First-principles data

SrCrHO2 [Pmma, No. 51] was studied in r2SCAN, where its V/N equals 11.2 Å3/atom.
RbLi2Br3 [Cmc21, No. 36] was studied in r2SCAN+rVV10, where its V/N equals 30.4 Å3/atom.
KCuI3 [C2/m, No. 12] was studied in r2SCAN, where its V/N equals 37.1 Å3/atom.
TiMn5Ga3Sn [Cm] was studied in r2SCAN+rVV10, where its V/N equals 15.2 Å3/atom.
Within PBE, Ti3Ta5Ru8 [Pm-3m] is found to have a V/N of 15.5 Å3/atom.
Within HSEsol, ThNH [P63/mmc, No. 194] is found to have a V/N of 12.1 Å3/atom.
In the lab, KCuO (I4/mmm) shows a volume of 19.82 Å³/atom (diffraction). Within PBE, KCuO [I4/mmm, No. 139] is found to have a V/N of 20.5 Å3/atom.
K2Zn(CO3)2 [R-3m, No. 166] was studied in r2SCAN+rVV10, where its V/N equals 11.8 Å3/atom.
Within r2SCAN, Ta3Ni3Si2B [P-62m] is found to have a V/N of 12.6 Å3/atom.
NdRe2Si2B [P4/mmm, No. 123] was studied in r2SCAN, where its V/N equals 15.8 Å3/atom.
Within r2SCAN+U+rVV10, Ca4FeO5 [R-3m, No. 166] is found to have a V/N of 12.8 Å3/atom.
Fe3NiBeSi3 [R3, No. 146] was studied in r2SCAN, where its V/N equals 10.7 Å3/atom.
As measured, Ca2Ga2SiO6(OH)2 (I-4) has a volume of 11.89 Å³/atom (diffraction). Ca2Ga2SiO6(OH)2 [I-42m] was studied in r2SCAN+rVV10, where its V/N equals 11.7 Å3/atom.
Li10MnFeN4 [P6/mmm] was studied in r2SCAN, where its V/N equals 10.9 Å3/atom.
Within PBE, Be2NF [Ima2] is found to have a V/N of 9.6 Å3/atom.
Within r2SCAN, Ba3MnFe2O9 [R3m, No. 160] is found to have a V/N of 13.1 Å3/atom.